crystal, space group, system, method, mean atomic volume [Å^3/atom], measured
Ac₂VTcO₆, "R3̄, no. 148", -, DFT (r2SCAN), 13.0, -
cubic potassium hexahydridosilicate, -, -, DFT (r2SCAN), 13.0, -
CsHgCl₃, "P6₃/mmc, no. 194", -, DFT (r2SCAN), 31.4, CsHgCl3 (P21/c): volume = 31.11 Å³/atom (diffraction)
TlFeF4, Ama2, -, DFT-PBE, 21.1, -
Mn₄Co₄N, "P4/mmm, no. 123", -, DFT (r2SCAN), 11.2, -
NaCoGeO₄, "C2/m, no. 12", spin-unpolarized, DFT (r2SCAN), 9.4, -
Ra₃Cd₂O₃S₂, "R3m, no. 160", -, r2SCAN+rVV10, 24.6, -
AgCu₅I₆, "P3m1, no. 156", -, r2SCAN+rVV10, 27.1, -
PbCu₂O₄, "I4₁/a, no. 88", -, DFT (r2SCAN), 10.9, -
Ti₂B₂C, "R3̄m, no. 166", -, DFT (r2SCAN), 9.2, -
Ba₂CoInO₅, "Imma, no. 74", -, r2SCAN+U, 15.7, -
CsNaSn₂, "P2₁/c, no. 14", -, DFT (r2SCAN), 39.6, -